Computed values

compound & symmetry & system & method & remark & V/N [A^3/atom] & lab value \\
\hline
Zn2Sn2Se3Te & P4mm & - & PET-OMAD-S (machine-learned potential) & - & 23.5 & - \\
ordered Hf₀.₅Zr₀.₅S₁.₇₅Se₀.₂₅ & P3m1, no. 156 & +2% [0001] uniaxial strain & rev-vdW-DF2 & - & 22.9 & - \\
L12 Pd3Sn & Pm-3m & +3% biaxial strain in the (111) plane & PET-OMAD-S (machine-learned potential) & - & 16.2 & unstrained Pd3Sn (Pm-3m): volume 15.61 Å³/atom (diffraction) \\
SbS & P3̄m1, no. 164 & +1% biaxial strain parallel to (0001) & DFT-LDA & - & 24.1 & - \\
ordered PbS₀.₄Se₀.₂Te₀.₄ & I4mm, no. 107 & at 0.5 GPa & PET-MAD-S 1.6 (machine-learned potential) & - & 30.8 & - \\
SrPbBi2 & P4/mmm & - & r²SCAN+SOC & - & 32.6 & - \\
Fe₂Pt₃Ni₂ & I4mm, no. 107 & - & PET-OMat-S (machine-learned potential) & - & 13.3 & - \\
chalcopyrite AgAlSe2 & I-42d & -1% uniaxial strain along [001] & MACE-MPA-0 (machine-learned potential) & - & 25.3 & unstrained AgAlSe2 (I-42d): volume 23.83 Å³/atom (diffraction) \\
Sr₂Pd₂Ag & P4/mbm, no. 127 & - & PET-OMAD-S (machine-learned potential) & - & 23.6 & - \\
K2O & Pnma & - & optB88-vdW & - & 19.9 & K2O (Fm-3m): volume 22.22 Å³/atom (diffraction) \\
Cs4Pb4I3Cl9 & Pm & - & r²SCAN & - & 37.4 & - \\
Sc₂CuO₄ & I4/mmm, no. 139 & - & r²SCAN & - & 10.6 & - \\
Ni₃PdRu₄Bi₈ & P3̄m1, no. 164 & - & GGA-PBEsol & - & 20.1 & - \\
potassium oxopentachloromolybdate(V) & I4mm, no. 107 & - & PET-OMat-S (machine-learned potential) & - & 27.7 & K2MoOCl5 (Pnma): volume 25.21 Å³/atom (diffraction) \\
Y₂Co₆Al₃B & P6̄m2, no. 187 & - & HSE & doubtful & 14.7 & - \\
ZrIrSi & P6̄2m, no. 189 & - & r²SCAN & - & 16.0 & - \\
CaPdS₂O & Cmcm, no. 63 & - & r²SCAN+D3(BJ)-ATM & - & 17.2 & - \\
Ca2Zn3S3Te2 & R3m & - & r²SCAN+rVV10 & - & 27.5 & - \\
vanadium monoxide & F4̄3m, no. 216 & - & GGA-PBEsol & not the ground state; doubtful & 11.3 & VO (Fm-3m): volume 8.74 Å³/atom (diffraction) \\
In4Ga3P3As4 & R3m & - & PET-OMat-S (machine-learned potential) & - & 25.8 & - \\
Fe₇Pb & I4/mmm, no. 139 & - & GGA-PBEsol & - & 12.4 & - \\
C₆H₁₀Cl₄N₄Pt & P1̄, no. 2 & at 6 GPa & r²SCAN+D3(BJ) & - & 9.9 & C6H10Cl4N4Pt (P-1) at ambient pressure: volume 12.15 Å³/atom (293 K, diffraction) \\
Ti₂ZrRuN₄ & P6̄m2, no. 187 & at 6 GPa & GGA-PBEsol & - & 10.0 & - \\
B3 magnesium selenide & - & -3% biaxial strain parallel to (001) & r²SCAN & - & 25.6 & - \\
molybdenum disulfide & P6̄m2, no. 187 & +1.5% biaxial strain parallel to (0001) & HSE06+D3 & - & 18.6 & unstrained MoS2 (R3m): volume 17.61 Å³/atom (diffraction) \\
IrSb & F4̄3m, no. 216 & - & r²SCAN & - & 25.3 & - \\
ordered AlP₀.₄As₀.₂Sb₀.₄ & R3m, no. 160 & - & GGA-PBEsol & - & 24.3 & - \\
ordered Hf₀.₂₅Zr₀.₇₅S₀.₂₅Te₁.₇₅ & P3m1, no. 156 & at 6 GPa & rev-vdW-DF2 & - & 25.3 & - \\
TiFe₂Al & P4/mmm, no. 123 & - & GGA-PBEsol & - & 12.0 & - \\
platinum(II,IV) oxide & Pm3̄n, no. 223 & -1.5% [001] uniaxial strain & r²SCAN & - & 12.5 & - \\
LaInH₆ & R3̄m, no. 166 & - & vdW-DF3-opt1 & - & 10.5 & - \\
Nb8Fe & Fmmm & - & HSE & - & 17.0 & - \\